Computed values

| crystal | space group | system | functional | remark | result | experiment |
|---|---|---|---|---|---|---|
| Si₃C₂ | Imm2 | - | rev-vdW-DF2 | - | mean atomic volume 12.3 Å³/atom | - |
| α-germanium monotelluride | - | uniaxially strained by -1.2% along [0001] | HSE06@PBE | doubtful: the step to a band edge, which was taken from another method's bands, may not hold here | calculated bandgap energy 0.66 eV | unstrained GeTe (R3m): optical gap = 0.5 eV |
| TiN (titanium mononitride) | - | biaxially strained by +1.5% in the (001) plane | r2SCAN+rVV10 | - | mean atomic volume 9.6 Å³/atom | unstrained TiN (Fm-3m): volume = 9.51 Å³/atom (diffraction) |
| L10 NiZn | P4/mmm | - | DFT-PBE | - | mean density of states in a window of roughly ±0.2 eV centred on EF 0.310 states/eV per atom; mean carrier speed at the Fermi energy 7.283 10⁵ m/s | - |
| MoAg | Pmma | at the lattice parameters of MoIr | DFT-PBEsol | - | nearest-neighbor distance averaged over all atoms 2.615 Å; average Ag-site bond length (12 nearest neighbors) 2.744 Å | - |
| FePd₂Pt | Pmmm | uniaxially strained by -1.6% along [010] | DFT-PBEsol | - | magnetic moment 0.99 μB/atom | - |
| TlBiMo2O6 | Pmm2 | - | rev-vdW-DF2 | - | mean density of states in a window of roughly ±0.2 eV centred on EF 0.333 states/eV per atom | - |
| ScBa₂NbO₆ | P4/mmm | - | DFT-r2SCAN | - | a 4.116 Å; lattice parameter c 8.305 Å; calculated density 6.001 g/cm3; nearest-neighbor distance averaged over all atoms 2.173 Å; smallest first-neighbour distance of scandium 2.058 Å; largest Sc–ligand distance in the first coordination shell 2.214 Å | - |
| MnFeCo₃Ni₃ | P4mm | - | DFT-PBE | - | mean atomic volume 11.3 Å³/atom | - |
| nickel(II) orthosilicate spinel | - | - | DFT-PBEsol | doubtful | calculated bandgap energy 0.80 eV | - |
| Nowotny–Juza lithium zinc nitride | - | - | vdW-DF-C09 | without LO-TO splitting | highest-frequency Γ mode without LO–TO splitting 531 cm^-1 | - |
| ordered Sr₀.₅Ca₀.₅SnO₃ | P4/mmm | - | DFT-PBE | - | mean atomic volume 13.7 Å³/atom | - |
| Cu₃Ge (copper germanide) | Pm-3m | - | DFT-PBE | - | stiffness matrix element C44 48.95 GPa; isotropic Poisson ratio (VRH) 0.351; vL (polycrystal) 4.603 km s⁻¹; transverse elastic wave velocity in the polycrystal 2.203 km s⁻¹; θD from elastic constants 314.2 K | - |
| MnZnPI | Cm | - | BLYP | - | magnetic moment 0.00 μB/atom | - |
| K₂AgAlCl₆ | Fm-3m | (001)-plane biaxial strain: +1.6%, cell clamped out of plane | DFT-PBE | - | nearest-neighbor distance averaged over all atoms 2.650 Å; smallest first-neighbour distance of silver 2.709 Å; largest Ag–ligand distance in the first coordination shell 2.793 Å | - |
| Ni₂RhAl₃ | P4/mmm | - | DFT-PBE | without LO-TO splitting | highest-frequency Γ mode without LO–TO splitting 361 cm^-1 | - |
| ordered Ga₀.₅Al₀.₅P | Cm | - | MACE-MPA-0+D3(BJ) (machine-learned potential) | - | E_form -0.49 eV/atom | - |
| dhcp palladium | - | - | GFN1-xTB (tight binding) | - | stiffness matrix element C44 14.82 GPa; isotropic Poisson ratio (VRH) 0.457; vL (polycrystal) 3.858 km s⁻¹; transverse elastic wave velocity in the polycrystal 1.082 km s⁻¹; θD from elastic constants 146.1 K | Pd (Fm-3m): Poisson's ratio = 0.39 (polycrystal, 295 K), longitudinal speed of sound = 4.68 km/s, transverse speed of sound = 1932 m/s (polycrystal, 293 K); Pd (phase not stated, 3-layer polytype): Debye temperature = 275 K (calorimetric, Debye curve fitted where Cm = half of 3R) |
| L12 TaCo3 | Pm-3m | - | DFT-PBEsol | - | wavenumber of the lowest-lying optical phonon at the Brillouin zone centre (negative if imaginary) 175.1 cm^-1 | - |
| GaSBr | Pmmn | - | DFT-PBEsol | doubtful: it includes the strain energy of another functional's geometry | E_form -0.75 eV/atom | - |
| ordered Ge₀.₅Si₀.₅O₂ | Cmmm | uniaxial strain ∥ [001]: +2%, transverse dimensions constant | DFT-PBEsol | - | wavenumber of the lowest-lying optical phonon at the Brillouin zone centre (negative if imaginary) 186.7 cm^-1 | - |
| HfZrO4 | P21/c | - | DFT-PBE | doubtful: it includes the strain energy of another functional's geometry | ΔE relative to I41/a -9.73 meV per atom | - |
| HfZrTiN₃ | P3m1 | - | PET-MAD-S 1.6 (machine-learned potential) | without LO-TO splitting | highest-frequency Γ mode without LO–TO splitting 538 cm^-1 | - |
| LiHgCrF₆ | P-31c | - | DFT-r2SCAN | - | calculated Eg sampled on the k-grid (possibly larger than the full-zone gap, set to 0 when less than 0.1 eV) 2.17 eV | - |
| Sr₂LaTaN₄ | C2/m | - | DFT-PBE | - | mean atomic volume 15.9 Å³/atom | - |
| CaMg₂As₂ | P-3m1 | - | DFT-r2SCAN | - | θD from elastic constants 399.3 K | - |
| RuRhGa₂ | Fm-3m | - | DFT-PBEsol | - | mean density of states in a window of roughly ±0.2 eV centred on EF 0.283 states/eV per atom; mean carrier speed at the Fermi energy 7.723 10⁵ m/s; polycrystalline shear modulus in the Voigt-Reuss-Hill approximation 105.8 GPa; Young's modulus (Voigt–Reuss–Hill average) 274.1 GPa; stiffness matrix element C11 362.9 GPa; stiffness matrix element C12 152.8 GPa | - |
| ordered Na₀.₄Li₀.₆F | I4/mmm | (001)-plane biaxial strain: +3%, cell clamped out of plane | PET-MAD-S 1.6 (machine-learned potential) | - | E_strain 7.387 meV per atom; mean in-plane stress σ∥ (positive = tensile) 3.616 GPa | - |
| ordered GaAs₀.₇₅P₀.₂₅ | Cm | - | DFT (LDA) | - | directionally averaged hole effective mass (harmonic mean) 0.121 m_0 | - |
| ordered SnS₁.₅Se₀.₅ | Ima2 | biaxially strained by +1% in the (001) plane | PBE+D3 | - | CBM effective mass 0.38 m_0 | - |
| ScAl3O6 | R3 | +3.6% uniaxial strain along [0001], other dimensions held | rigid-ion Morse (force field) | without LO-TO splitting | highest-frequency Γ mode without LO–TO splitting 833 cm^-1 | - |
| SnC₆ | P6/mmm | - | DFT-PBE | - | a 4.247 Å; lattice parameter c 7.723 Å; calculated density 2.626 g/cm3; nearest-neighbor distance averaged over all atoms 1.801 Å | - |